Q: What does MACE-MPA-0 (machine-learned potential) give for trigonal Mn3Co6Ga2Si (P-3m1)?
A: The incompressibility is 181 GPa.

Task: estimate the PET-OMat-S (machine-learned potential) result for orthorhombic Mg2ScTa (Pmm2).
Answer: incompressibility 70 GPa

In experiments on ZrO2 (P21/c), the bulk modulus is 187 GPa (single crystal, average of single-crystal elastic constants from Brillouin scattering).
Q: What does rigid-ion Morse (force field) give for anatase-type zirconia (I41/amd)?
A: The incompressibility is 201 GPa.

Q: What does PET-OMAD-S (machine-learned potential) give for W3GeSi5 (Cm)?
A: The incompressibility is 210 GPa.

When Au (Fm-3m) is measured, the bulk modulus is 165 GPa (typical value).
Q: What does PBE give for face-centered cubic gold?
A: The incompressibility is 139 GPa.

Q: What does SevenNet-0 (machine-learned potential) give for tetragonal Co2PdSi6 (I4/mmm)?
A: The incompressibility is 131 GPa.

In the lab, NbP (I41md) shows a bulk modulus of 207 GPa (synchrotron XRD in a diamond anvil cell).
Task: estimate the PBEsol result for hexagonal niobium phosphide (NbP) (P63/mmc) (initial structure: wurtzite).
Answer: incompressibility 147 GPa

In the lab, C (Fd-3m) shows a bulk modulus of 443 GPa (diamond).
Q: What does r²SCAN give for cubic carbon (C) (Fd-3m)?
A: The incompressibility is 454 GPa.

Q: What does SevenNet-0 (machine-learned potential) give for tetragonal HfZrGe2 (P4/mmm)?
A: The incompressibility is 106 GPa.

Task: estimate the PBE result for orthorhombic NbMo (Imma).
Answer: incompressibility 215 GPa

Q: What does PET-OMat-S (machine-learned potential) give for rhombohedral ZrTiSiN (R3m)?
A: The incompressibility is 154 GPa.

Experimentally, K (Im-3m) has a bulk modulus of 3.2 GPa (300 K).
Task: estimate the PBEsol result for K (Im-3m).
Answer: incompressibility 4 GPa

In the lab, PbSe (rock salt, Fm-3m) shows a bulk modulus of 47.9 GPa (298 K, high-pressure neutron powder diffraction).
Task: estimate the PBEsol result for cubic lead selenide (PbSe) (Fm-3m) (at 4 gigapascals).
Answer: incompressibility 71 GPa

Task: estimate the PBEsol result for Sn3SiO8 (P2).
Answer: incompressibility 208 GPa

Q: What does PBE give for cubic LaPb3 (Pm-3m) (keeping the LaSn3 lattice)?
A: The incompressibility is 72 GPa.

Experimentally, Ti (P63/mmc) has a bulk modulus of 107.7 GPa (293 K).
Q: What does PBEsol give for face-centered cubic titanium?
A: The incompressibility is 117 GPa.

Q: What does PET-OMAD-S (machine-learned potential) give for monoclinic Hf4Ti3N7 (C2/m)?
A: The incompressibility is 258 GPa.

Task: estimate the MACE-MPA-0 (machine-learned potential) result for tetragonal Fe2Co2PtNi3 (P4mm).
Answer: incompressibility 196 GPa

Task: estimate the rigid-ion Morse (force field) result for tetragonal SrCaSn2O6 (P4/mmm).
Answer: incompressibility 157 GPa

In the lab, InP (zincblende, F-43m) shows a bulk modulus of 71.1 GPa (300 K, derived from measured elastic constants, ultrasonic wave velocity).
Q: What does GFN1-xTB (tight binding) give for InP (P63/mmc)?
A: The incompressibility is 91 GPa.

In the lab, CuGaTe2 (I-42d) shows a bulk modulus of 44 GPa (chalcopyrite).
Task: estimate the PBEsol result for chalcopyrite copper gallium telluride.
Answer: incompressibility 57 GPa

Q: What does MACE-MPA-0 (machine-learned potential) give for hexagonal Li6FePb2 (P-62m)?
A: The incompressibility is 25 GPa.

Q: What does PET-OMat-S+D3(BJ) (machine-learned potential) give for monoclinic InTaCl8 (P2)?
A: The incompressibility is 9 GPa.

Task: estimate the r²SCAN result for rhombohedral AlIn (R-3m).
Answer: incompressibility 52 GPa